DFT results

Task: estimate the optB88-vdW result for carbon bisulfide in #136.
Answer: V/N 26 Å³/atom

Task: estimate the r2SCAN result for La3MgN in #47 (biaxial ε∥ = -1%, (010) plane).
Answer: V/N 28 Å³/atom

Task: estimate the MACE-MPA-0+D3(BJ) (machine-learned potential) result for C4H9NO4Se in #7.
Answer: V/N 10 Å³/atom

Task: estimate the PET-OMat-S (machine-learned potential) result for RhRbCs3O4 in #8.
Answer: V/N 25 Å³/atom

Q: What does MACE-MPA-0+D3(BJ) (machine-learned potential) give for In6IrO12 in #148 (+1% strain applied along the [0001] axis)?
A: The V/N is 13 Å³/atom.

Q: What does r2SCAN give for CdB2GeO6 in #148?
A: The V/N is 10 Å³/atom.

Task: estimate the EAM (force field) result for Al2CuAu6 in #12 (biaxial ε∥ = +2.4%, (001) plane).
Answer: V/N 17 Å³/atom

Experimentally, ScCuO2 (P63/mmc) has a volume of 12.78 Å³/atom (200 K, diffraction).
Q: What does MACE-MPA-0 (machine-learned potential) give for 2H-ScCuO2 in P63/mmc?
A: The V/N is 13 Å³/atom.

Q: What does PBEsol give for Ru2TaZr in #123?
A: The V/N is 16 Å³/atom.

Task: estimate the r²SCAN-L result for Ta2TiSi2 in #127.
Answer: V/N 15 Å³/atom

Task: estimate the PBEsol result for Mn3Sr2Sb2O2 in #139 (spin-unpolarized).
Answer: V/N 17 Å³/atom

Task: estimate the PET-OMAD-S (machine-learned potential) result for AlGa4In2P7 in #160 (external pressure of 1.5 GPa).
Answer: V/N 21 Å³/atom

Task: estimate the MACE-MPA-0 (machine-learned potential) result for Pb5MgSe6 in #155.
Answer: V/N 35 Å³/atom

Task: estimate the r2SCAN result for Pt4ScBa3 in #123.
Answer: V/N 25 Å³/atom

Q: What does PBEsol give for Mo2Zr2C3N in #166?
A: The V/N is 11 Å³/atom.

Task: estimate the PBEsol result for Mg3SnSe2Te2 in P4/mmm.
Answer: V/N 25 Å³/atom

Q: What does r2SCAN give for Ca3Cu2Be2P4 in P-3m1?
A: The V/N is 18 Å³/atom.

Task: estimate the PBEsol result for MgSn2Pb3S6 in #12.
Answer: V/N 24 Å³/atom

Q: What does r2SCAN give for TaCa2O3 in #12 (remark: doubtful: the cells may be in different spin or electronic states, so their differences needn't come from the stated change)?
A: The V/N is 12 Å³/atom.

Q: What does r²SCAN+rVV10 give for CrCa2O3I in #129?
A: The V/N is 17 Å³/atom.

Q: What does PBEsol give for Ge5S2Se2Te in C2/m?
A: The V/N is 21 Å³/atom.

Task: estimate the MACE-MPA-0 (machine-learned potential) result for Al2Ga2B3P7 in #160.
Answer: V/N 17 Å³/atom

Task: estimate the PBEsol result for Pd4TiSc3 in #139 (biaxial ε∥ = -2%, (001) plane).
Answer: V/N 17 Å³/atom

Q: What does MACE-MPA-0+D3(BJ) (machine-learned potential) give for HfZr2Pt4Bi4 in C2?
A: The V/N is 24 Å³/atom.

Task: estimate the PBEsol result for RbCd4P2Bi in #166.
Answer: V/N 27 Å³/atom

Q: What does PBEsol give for Ga2ZnGeO6 in #123?
A: The V/N is 11 Å³/atom.

Q: What does SevenNet-0 (machine-learned potential) give for Ru2V3 in #123 (biaxial ε∥ = -2%, (110) plane)?
A: The V/N is 13 Å³/atom.

Q: What does HSE06+D3 give for B2ClBr5 in #6?
A: The V/N is 34 Å³/atom.

Q: What does r²SCAN+D3(BJ) give for Sn2Zr2S7Se in #156?
A: The V/N is 23 Å³/atom.

Task: estimate the PBEsol result for InSn4AuSb4 in #3 (external pressure of 3 GPa).
Answer: V/N 25 Å³/atom

When As4S3 (Pnma) at ambient pressure is measured, the volume is 26.08 Å³/atom (diffraction).
Q: What does HSE06+D3 give for dimorphite (tetraarsenic trisulfide) (external pressure of 1 GPa)?
A: The V/N is 26 Å³/atom.

Experiment gives K2TeO4 (Pnma) a volume of 18.52 Å³/atom (diffraction).
Task: estimate the PBEsol result for potassium tellurate(VI) in #139.
Answer: V/N 15 Å³/atom